DFT results

## INbP in P-6m2, #187, at 0.5 GPa
DFT-LDA results
volume: 23.2 Å³/atom

## β-cristobalite SiO2 in I-42d
GGA-PBE results
volume: 15.6 Å³/atom
expt.: SiO2 (P3221): volume = 12.54 Å³/atom (diffraction)

## BFePt in Ima2, #46
GGA-PBEsol results
volume: 10.6 Å³/atom

## ordered Sn0.25Ge0.375Si0.375 in Cm, #8, +0.8% uniaxial strain along [001]
DFT-LDA results
volume: 24.3 Å³/atom

## Ca3F8Pb in Cmmm, #65, -1.5% biaxial strain in the (001) plane
GGA-PBEsol results
volume: 14.1 Å³/atom

## HgIn in P-6m2, #187
DFT-LDA results
volume: 23.6 Å³/atom
expt.: HgIn (R-3m): volume = 24.12 Å³/atom (diffraction)

## ordered Mg0.5Zn0.5O in Pmn21, #31
revPBE+D3 results
volume: 12.4 Å³/atom

## FeNbO4 in Cmmm, #65, spins alternating (010) planes
DFT-LDA results
volume: 10.6 Å³/atom
expt.: FeNbO4 (P2/c): volume = 10.82 Å³/atom (diffraction)

## columbite O2Ti
GGA-PBEsol results
volume: 10.2 Å³/atom
expt.: O2Ti (P42/mnm): volume = 10.39 Å³/atom (300 K, diffraction)

## rock-salt SeSn
GGA-PBEsol results
volume: 26.4 Å³/atom
expt.: volume = 27.27 Å³/atom (diffraction)

## Bi8InLiTe14 in P2/m, #10, -4.5% uniaxial strain along [010]
PBE+D3(BJ) results
volume: 31.7 Å³/atom

## CuO2Zn in P-6m2, #187
GGA-PBE results
volume: 11.5 Å³/atom

## Al2In5N7 in C2, #5
GGA-PBEsol results
volume: 13.9 Å³/atom

## Hg2SSe in P3m1, +1% uniaxial strain along [0001]
r²SCAN results
volume: 28.0 Å³/atom

## Ag5CuSn2 in Pm, #6, -3% uniaxial strain along [100]
SevenNet-0 (machine-learned potential) results
volume: 18.6 Å³/atom

## HfSiC2 in Cm, -1% biaxial strain in the (001) plane
PET-MAD-S 1.6 (machine-learned potential) results
volume: 11.8 Å³/atom